Simulation summary

molybdenum cobalt boride MoCoB2 in No. 62 by r²SCAN → ΔHf -0.35 eV per atom
Ra10(PO4)6S in P-3 by r²SCAN → ΔHf -3.02 eV per atom
lanthanum iron oxide La3FeO6 in No. 36 by r2SCAN+U+rVV10 → cell volume per atom 15.7 Å³/atom
hafnium niobium nitride Hf4NbN5 in No. 87 by r²SCAN → percentage of the positive CTE contribution offset by negative-Grüneisen modes at 300 K (r2SCAN) 0.00 %, orientationally averaged coefficient of linear thermal expansion αL at 300 K from fully quasiharmonic r²SCAN calculations 7.1 ppm/°C
SiS2 in No. 43 by HSE06+D3 → cell volume per atom 22.6 Å³/atom; vs experiment: SiS2 (I-42d): volume 21.34 Å³/atom (diffraction)
Rh4GeSb3 in Pm by r²SCAN → bulk elastic modulus 153 GPa
Cs5ReO6 in C2/m, element: O by HSE → main component Vzz of the oxygen EFG tensor 2.98 10²¹ V/m², ηQ(O) 0.08, ¹⁷O quadrupolar coupling constant 1.85 MHz, highest ¹⁷O nuclear quadrupole resonance frequency 0.55 MHz
CaCuSF in No. 129, temperature: 300, bands: hse06, carriers: electrons, doping: 19 by perturbation theory (r2SCAN) → high-frequency dielectric constant ε∞ used in the AMSET calculation 5.1